Simulation summary

| formula | symmetry | theory | remark | V/N [Å^3/atom] | measured |
|---|---|---|---|---|---|
| fluorite-type MgF₂ | - | GGA-PBEsol | - | 10.0 | MgF2 (P42/mnm): volume 10.87 Å³/atom (diffraction) |
| InAl2GaBP5 | Cm | GGA-PBEsol | - | 19.6 | - |
| Ag₄AlGa₃S₈ | No. 5 | r²SCAN | - | 21.4 | - |
| Pt₃Cu₂ | No. 12 | EAM (force field) | - | 13.7 | - |
| SrMg₅Se₆ | No. 12 | PET-OMAD-S (machine-learned potential) | - | 21.8 | - |
| Nb5WMn4 | P4/mmm | r²SCAN | - | 14.8 | - |
| RhCoCu₂Al₆ | No. 156 | r²SCAN | - | 14.4 | - |
| MoVPt₂Se₈ | No. 3 | r²SCAN+rVV10 | doubtful | 21.5 | - |
| InBPSb | No. 156 | r²SCAN | - | 21.9 | - |
| CSnPb2 | Pmn21 | PET-OMat-S (machine-learned potential) | - | 28.7 | - |
| Sr3Al3SiGeNbO14 | P3 | MS-B86bl | doubtful: the cell isn't fully relaxed | 13.4 | - |
| Cs₂SrCdAs₂ | No. 115 | PET-OMAD-S+D3(BJ) (machine-learned potential) | - | 32.0 | - |